With HSE06, we obtain for Ag5Sn (R32) a volume of 19 A^3/atom.
With r²SCAN, we obtain for the potassium magnesium cadmium arsenide K2MgCdAs2 (#115) a volume of 27 A^3/atom.
Calculations on the hafnium indium nitride Hf3InN (#63) with PET-OMAD-S (machine-learned potential) yield a volume of 17 A^3/atom.
Calculations on TiMo7 intermetallic (#123) with SCAN+rVV10 yield a volume of 15 A^3/atom.
With PBEsol, we obtain for Ni2ZrGe2 (I4/mmm) a volume of 14 A^3/atom.
Calculations on Cs2AuCdI (P4/nmm) with rMS-RPBEl yield a volume of 54 A^3/atom.
Calculations on Cu2GeTe3 (#157) with AM05 yield a volume of 27 A^3/atom.
With PBEsol, we obtain for AgPbSeF (#129) a volume of 20 A^3/atom.
With rev-vdW-DF2, we obtain for the lanthanum osmium silicide LaOsSi3 (#107) ((001) in-plane biaxial strain of -3%) a volume of 18 A^3/atom.
In experiments on unstrained Ba2LaRuO6 (P-1), the volume is 15.59 Å³/atom (diffraction). Calculations on the barium lanthanum ruthenium oxide Ba2LaRuO6 (#148) (uniaxial strain ε = -1% along [11-20]) with r²SCAN (remark: not the ground state) yield a volume of 16 A^3/atom.
Measurements on Sb2S3 (Pnma) find a volume of 24.33 Å³/atom (225 K, diffraction). With r²SCAN+rVV10, we obtain for stibnite Sb2S3 a volume of 25 A^3/atom.
In experiments on unstrained Sb2Se2Te (R3m), the volume is 28.79 Å³/atom (diffraction). With LDA, we obtain for Sb2Se2Te (#166) (uniaxial strain ε = -3% along [11-20]) a volume of 27 A^3/atom.